DFT results

cubic Rb2PbLa6SnTe6 (Fm-3m, No. 225) by r2SCAN+rVV10 => density 5.99 g/cm³, energy relative to competing phases 76 meV/atom, cohesion energy 4.54 eV/atom, total density of states (TDOS) at EF 0.05 per eV per atom
tetragonal yttrium chromium selenide YCr2Se4 (I4_1/amd, No. 141) by r²SCAN => largest atomic magnetic moment 3.30 μ_B, μ0M 0.52 T, magnitude of the spin polarization at the Fermi level 100 %, energetic preference for ferromagnetism over the lowest-lying alternative ordering 24 meV per magnetic atom
V2CrMn4Ga (I4/mmm) by r²SCAN => magnetization M 0.62 μB per atom
NaV(SO4)F2 (P21/c), element: Na by PBEsol+U+V (each end's U and V by linear response) => average voltage for full Na extraction (PBEsol+U+V) 5.26 V
monoclinic cobalt palladium telluride Co3Pd9Te8 (C2, No. 5) by r²SCAN => largest atomic magnetic moment 1.77 μ_B, μ0M 0.03 T, magnitude of the spin polarization at the Fermi level 5 %, energetic preference for ferromagnetism over the lowest-lying alternative ordering -25 meV per magnetic atom
tetragonal titanium osmium rhenium oxide Ti3OsReO10 (P-42_1m, No. 113) by r2SCAN+U => cell volume per atom 10.7 Å³/atom
tetragonal LiNi2O(PO4) (I4_1md, No. 109) by r2SCAN+U => cell volume per atom 10.2 Å³/atom
triclinic copper aluminum oxide Cu5AlO4 (P1, No. 1) by r²SCAN => largest atomic magnetic moment 0.58 μ_B, μ0M 0.00 T, magnitude of the spin polarization at the Fermi level 0.00 %, energetic preference for ferromagnetism over the lowest-lying alternative ordering -35 meV per magnetic atom
triclinic Cu2SiO5 (P-1, No. 2) by r²SCAN => cell volume per atom 12.6 Å³/atom
monoclinic lanthanum iron rhodium telluride La2FeRhTe6 (C2/m, No. 12) by r2SCAN+rVV10 => magnetization M 0.00 μB per atom
Sr4FeCu2ZnGe4 (P3m1) by r²SCAN => energy relative to competing phases 68 meV/atom, total density of states (TDOS) at EF 0.31 per eV per atom
rhombohedral indium tungsten nitride InWN3 (R-3m, No. 166) by HSE => calculated smallest direct band-gap energy Eg,dir 2.83 eV
Co3S4 (Fd-3m) by r²SCAN => magnetization M 0.00 μB per atom
monoclinic MnCo2CuInSi (Cm, No. 8) by r²SCAN => magnetization M 1.13 μB per atom
NbV2Mn6 (I4/mmm), double counting: fixed, bands: r2scan, kelvin: 600 by r2SCAN+DMFT at 600 K with a fixed double counting => percentage of magnetic-ion-derived states at the poorer edge of the DMFT gap Eg, reported as 0 if Eg is zero or set by a wide band 0.00 %
tetragonal chromium platinum silicide Cr2Pt4Si (I4/mmm, No. 139) by r²SCAN => density 14.46 g/cm³, energy relative to competing phases 118 meV/atom, cohesion energy 5.39 eV/atom, total density of states (TDOS) at EF 0.39 per eV per atom
Ca5P3 (C2/m), (001) surface by r2SCAN+rVV10 => surface formation energy 0.85 J/m^2
trigonal Zr3CO4 (P-3m1, No. 164) by r2SCAN+rVV10 => magnetization M 0.00 μB per atom
orthorhombic Cs2ZnOF2 (Cmcm, No. 63) by HSE => calculated band-gap energy 3.71 eV
monoclinic iron cobalt silicide FeCoSi (C2/m, No. 12) by r²SCAN => cell volume per atom 10.7 Å³/atom
cubic iridium silicide IrSi (P2_13, No. 198), (410) surface plane by r²SCAN => vacuum work function 4.91 eV [observed: IrSi (Pnma): work function = 5.08 eV (photoemission in UHV)]
triclinic NiCu2GeP4 (P1, No. 1) by r2SCAN+rVV10 => energy relative to competing phases 59 meV/atom, total density of states (TDOS) at EF 0.25 per eV per atom
LaMg2MnGaP4 (P3) by r2SCAN+rVV10 => density 3.59 g/cm³, energy relative to competing phases 116 meV/atom, cohesion energy 3.98 eV/atom
tetragonal Sc-Pt-Al compound Sc2PtAl (P4/mmm, No. 123) by r²SCAN => cell volume per atom 18.4 Å³/atom
Hf6Ge (C2/m) by r²SCAN => cell volume per atom 21.1 Å³/atom
orthorhombic Fe2GeO5 (Pmc2_1, No. 26), transition: Néel by HSE06 fit to orders => Néel temperature in the mean-field approximation from a fit to HSE06 energies of magnetic configurations 1114 K, θCW (HSE06, fit to magnetic configurations) -1339 K
FeSi2O6 (C2/c), carriers: electrons by HSE06 with spin-orbit coupling where it matters, over all directions (remark: without spin-orbit coupling) => electron effective mass m* 29.63 m₀
Fe2Rh3Si (P2/m) by r²SCAN => magnetization M 1.22 μB per atom
rhombohedral Ag4TaSb3O12 (R3m, No. 160) by r²SCAN => enthalpy of formation -1.41 eV/atom
triclinic ThTe2I2 (P-1, No. 2) by r2SCAN+rVV10 => cell volume per atom 40.6 Å³/atom [observed: ThTe2I2 (C2/m): volume = 39.44 Å³/atom (diffraction)]
monoclinic strontium iridium oxide SrIr2O5 (C2/m, No. 12) by r²SCAN => cell volume per atom 11.8 Å³/atom
orthorhombic MgB4O7 (Pmn2_1, No. 31) by HSE => calculated smallest direct band-gap energy Eg,dir 7.40 eV